Cs6H3ClF2 (C2/m) | r2SCAN+rVV10 shifted to the HSE06 gap | refractive index in the long-wavelength limit: 1.63 | high-frequency dielectric constant ε_∞: 2.65 | n at 589 nm: 1.66 | birefringence in the long-wavelength limit: 0.005 | optical birefringence at 589 nm: 0.006 | Abbe number: 28
CsTbSe4 (P4/nbm) | r2SCAN+rVV10 shifted to the HSE06 gap | refractive index in the long-wavelength limit: 2.57 | high-frequency dielectric constant ε_∞: 6.58 | n at 589 nm: 2.84 | birefringence in the long-wavelength limit: 0.486 | optical birefringence at 589 nm: 0.682 | threshold energy for direct absorption of 1 per micrometer: 2.41 eV
monoclinic lanthanum magnesium niobium oxide La2MgNbO6 (P21/c, #14) | r2SCAN shifted to the HSE06 gap | refractive index in the long-wavelength limit: 2.25 | high-frequency dielectric constant ε_∞: 5.07 | n at 589 nm: 1.72 | birefringence in the long-wavelength limit: 0.108 | optical birefringence at 589 nm: 0.324 | threshold energy for direct absorption of 1 per micrometer: 1.75 eV
monoclinic C10H10Cl2CoN2O2 (C2/c, #15) | r2SCAN+rVV10 shifted to the HSE06 gap | refractive index in the long-wavelength limit: 1.72 | high-frequency dielectric constant ε_∞: 2.97 | n at 589 nm: 1.76 | birefringence in the long-wavelength limit: 0.354 | optical birefringence at 589 nm: 0.389 | Abbe number: 31
monoclinic LiCo2P3O10 (P21/m, #11) | r2SCAN+U shifted to the HSE06 gap | refractive index in the long-wavelength limit: 1.68 | high-frequency dielectric constant ε_∞: 2.81 | n at 589 nm: 1.69 | birefringence in the long-wavelength limit: 0.023 | optical birefringence at 589 nm: 0.025 | Abbe number: 66
KNaSnS3 (Cmcm) | r2SCAN+rVV10 shifted to the HSE06 gap | refractive index in the long-wavelength limit: 2.07 | high-frequency dielectric constant ε_∞: 4.30 | n at 589 nm: 2.22 | birefringence in the long-wavelength limit: 0.036 | optical birefringence at 589 nm: 0.079 | threshold energy for direct absorption of 1 per micrometer: 2.23 eV
rhombohedral cesium potassium indium iodide CsKIn2I8 (R-3, #148) | r2SCAN shifted to the HSE06 gap + spin-orbit coupling | refractive index in the long-wavelength limit: 1.95 | high-frequency dielectric constant ε_∞: 3.81 | n at 589 nm: 2.04 | birefringence in the long-wavelength limit: 0.028 | optical birefringence at 589 nm: 0.039 | Abbe number: 13
monoclinic RbMn(SO4)2 (C2/m, #12) | r2SCAN+U shifted to the HSE06 gap | refractive index in the long-wavelength limit: 1.67 | high-frequency dielectric constant ε_∞: 2.80 | n at 589 nm: 1.72 | birefringence in the long-wavelength limit: 0.152 | optical birefringence at 589 nm: 0.204 | Abbe number: 16
PuCl3 (R-3) | r2SCAN+rVV10 shifted to the HSE06 gap | refractive index in the long-wavelength limit: 1.72 | high-frequency dielectric constant ε_∞: 2.96 | n at 589 nm: 1.75 | birefringence in the long-wavelength limit: 0.087 | optical birefringence at 589 nm: 0.103 | Abbe number: 35
monoclinic lithium lead thorium telluride Li2PbThTe4 (P2/m, #10) | r2SCAN+rVV10 shifted to the HSE06 gap | refractive index in the long-wavelength limit: 3.06 | high-frequency dielectric constant ε_∞: 9.38 | n at 589 nm: 3.66 | birefringence in the long-wavelength limit: 0.166 | optical birefringence at 589 nm: 0.350 | threshold energy for direct absorption of 1 per micrometer: 2.16 eV
tetragonal BaGa2Po4 (I422, #97) | r2SCAN+rVV10 shifted to the HSE06 gap | refractive index in the long-wavelength limit: 3.18 | high-frequency dielectric constant ε_∞: 10.1 | n at 589 nm: 4.24 | birefringence in the long-wavelength limit: 0.397 | optical birefringence at 589 nm: 1.182 | threshold energy for direct absorption of 1 per micrometer: 1.74 eV
triclinic silver copper zinc chloride Ag2CuZnCl6 (P1, #1) | r2SCAN shifted to the HSE06 gap | refractive index in the long-wavelength limit: 2.08 | high-frequency dielectric constant ε_∞: 4.32 | n at 589 nm: 1.94 | birefringence in the long-wavelength limit: 0.264 | optical birefringence at 589 nm: 0.862 | threshold energy for direct absorption of 1 per micrometer: 1.69 eV
orthorhombic La2(HPO3)3 (Pnma, #62) | r2SCAN shifted to the HSE06 gap | refractive index in the long-wavelength limit: 1.69 | high-frequency dielectric constant ε_∞: 2.86 | n at 589 nm: 1.71 | birefringence in the long-wavelength limit: 0.018 | optical birefringence at 589 nm: 0.019 | Abbe number: 68
monoclinic Sb2Te3 (C2/m, #12) | r2SCAN shifted to the HSE06 gap + spin-orbit coupling | refractive index in the long-wavelength limit: 5.46 | high-frequency dielectric constant ε_∞: 29.8 | n at 589 nm: 4.70 | birefringence in the long-wavelength limit: 1.662 | optical birefringence at 589 nm: 2.690 | threshold energy for direct absorption of 1 per micrometer: 0.50 eV [experiment: Sb2Te3 (R-3m): electronic permittivity = 51 (in the basal plane); Sb2Te3 (trigonal, R-3m): refractive index = 9]
triclinic C10H9I3N2 (P-1, #2) | r2SCAN+rVV10 shifted to the HSE06 gap | refractive index in the long-wavelength limit: 2.27 | high-frequency dielectric constant ε_∞: 5.15 | n at 589 nm: 2.94 | birefringence in the long-wavelength limit: 1.266 | optical birefringence at 589 nm: 2.540 | threshold energy for direct absorption of 1 per micrometer: 2.30 eV
K4MnO4 (P-1) | r2SCAN+U shifted to the HSE06 gap | refractive index in the long-wavelength limit: 1.73 | high-frequency dielectric constant ε_∞: 2.99 | n at 589 nm: 1.79 | birefringence in the long-wavelength limit: 0.085 | optical birefringence at 589 nm: 0.106 | threshold energy for direct absorption of 1 per micrometer: 2.53 eV
triclinic C18H13N3 (P-1, #2) | r2SCAN+rVV10 shifted to the HSE06 gap | refractive index in the long-wavelength limit: 1.92 | high-frequency dielectric constant ε_∞: 3.69 | n at 589 nm: 2.04 | birefringence in the long-wavelength limit: 0.539 | optical birefringence at 589 nm: 0.715 | Abbe number: 6.5
orthorhombic Rb5BiO4F2 (Amm2, #38) | r2SCAN+rVV10 shifted to the HSE06 gap | refractive index in the long-wavelength limit: 1.64 | high-frequency dielectric constant ε_∞: 2.69 | n at 589 nm: 1.68 | birefringence in the long-wavelength limit: 0.007 | optical birefringence at 589 nm: 0.006 | Abbe number: 20
Li2Tl2USe4 (C2/m) | r2SCAN+rVV10 shifted to the HSE06 gap | refractive index in the long-wavelength limit: 2.48 | high-frequency dielectric constant ε_∞: 6.14 | n at 589 nm: 2.62 | birefringence in the long-wavelength limit: 0.063 | optical birefringence at 589 nm: 0.113 | threshold energy for direct absorption of 1 per micrometer: 2.64 eV
Li2AmSiO4 (I-42m) | r2SCAN shifted to the HSE06 gap | refractive index in the long-wavelength limit: 1.92 | high-frequency dielectric constant ε_∞: 3.67 | n at 589 nm: 2.01 | birefringence in the long-wavelength limit: 0.013 | optical birefringence at 589 nm: 0.024 | threshold energy for direct absorption of 1 per micrometer: 2.81 eV
tetragonal Sc2VO4(AsO4) (I-4m2, #119) | r2SCAN shifted to the HSE06 gap | refractive index in the long-wavelength limit: 2.02 | high-frequency dielectric constant ε_∞: 4.10 | n at 589 nm: 2.07 | birefringence in the long-wavelength limit: 0.155 | optical birefringence at 589 nm: 0.167 | Abbe number: 31
rhombohedral sodium calcium manganese chloride Na2CaMnCl6 (R3, #146) | r2SCAN+U+rVV10 shifted to the HSE06 gap | refractive index in the long-wavelength limit: 1.68 | high-frequency dielectric constant ε_∞: 2.83 | n at 589 nm: 1.70 | birefringence in the long-wavelength limit: 0.003 | optical birefringence at 589 nm: 0.003 | Abbe number: 43
orthorhombic calcium tin sulfide CaSn2S5 (Pmmn, #59) | r2SCAN+rVV10 shifted to the HSE06 gap | refractive index in the long-wavelength limit: 2.32 | high-frequency dielectric constant ε_∞: 5.39 | n at 589 nm: 2.50 | birefringence in the long-wavelength limit: 0.116 | optical birefringence at 589 nm: 0.125 | threshold energy for direct absorption of 1 per micrometer: 2.27 eV
hexagonal lanthanum manganese aluminum oxide LaMnAl11O19 (P63mc, #186) | r2SCAN+U shifted to the HSE06 gap | refractive index in the long-wavelength limit: 1.74 | high-frequency dielectric constant ε_∞: 3.03 | n at 589 nm: 1.75 | birefringence in the long-wavelength limit: 0.007 | optical birefringence at 589 nm: 0.007 | Abbe number: 76
rhombohedral Cs2Pb(OH)6 (R-3, #148) | r2SCAN shifted to the HSE06 gap | refractive index in the long-wavelength limit: 1.71 | high-frequency dielectric constant ε_∞: 2.91 | n at 589 nm: 1.74 | birefringence in the long-wavelength limit: 0.009 | optical birefringence at 589 nm: 0.011 | Abbe number: 31
triclinic C30H12F6N2O2S4 (P-1, #2) | r2SCAN+rVV10 shifted to the HSE06 gap | refractive index in the long-wavelength limit: 2.11 | high-frequency dielectric constant ε_∞: 4.44 | birefringence in the long-wavelength limit: 1.017 | optical birefringence at 589 nm: 4.706 | threshold energy for direct absorption of 1 per micrometer: 2.06 eV | calculated absorption onset relative to the band gap: 0.32 eV
C6H6IKO4S (P21/c) | r2SCAN+rVV10 shifted to the HSE06 gap | refractive index in the long-wavelength limit: 1.76 | high-frequency dielectric constant ε_∞: 3.09 | n at 589 nm: 1.80 | birefringence in the long-wavelength limit: 0.073 | optical birefringence at 589 nm: 0.083 | Abbe number: 25
Be2AmSi2O7 (Pmn21) | r2SCAN shifted to the HSE06 gap | refractive index in the long-wavelength limit: 1.77 | high-frequency dielectric constant ε_∞: 3.12 | n at 589 nm: 1.80 | birefringence in the long-wavelength limit: 0.016 | optical birefringence at 589 nm: 0.019 | threshold energy for direct absorption of 1 per micrometer: 4.11 eV
BeO (F-43m) | r2SCAN shifted to the HSE06 gap | refractive index in the long-wavelength limit: 1.68 | high-frequency dielectric constant ε_∞: 2.82 | n at 589 nm: 1.69 | Abbe number: 110 | threshold energy for direct absorption of 1 per micrometer: 9.52 eV | calculated absorption onset relative to the band gap: 0.84 eV [experiment: BeO (P63mc): refractive index = 1.679 (extrapolated to infinite wavelength); BeO (wurtzite, P63mc): electronic permittivity = 3]
Zn2InVO6 (C2/c) | r2SCAN shifted to the HSE06 gap | refractive index in the long-wavelength limit: 2.05 | high-frequency dielectric constant ε_∞: 4.20 | n at 589 nm: 2.11 | birefringence in the long-wavelength limit: 0.126 | optical birefringence at 589 nm: 0.137 | Abbe number: 23
rhombohedral strontium gadolinium oxide Sr3Gd4O9 (R3, #146) | r2SCAN shifted to the HSE06 gap | refractive index in the long-wavelength limit: 1.90 | high-frequency dielectric constant ε_∞: 3.62 | n at 589 nm: 1.94 | birefringence in the long-wavelength limit: 0.005 | optical birefringence at 589 nm: 0.007 | Abbe number: 38
trigonal RbK2LuV2O8 (P-3m1, #164) | r2SCAN shifted to the HSE06 gap | refractive index in the long-wavelength limit: 1.84 | high-frequency dielectric constant ε_∞: 3.39 | n at 589 nm: 1.88 | birefringence in the long-wavelength limit: 0.062 | optical birefringence at 589 nm: 0.066 | Abbe number: 29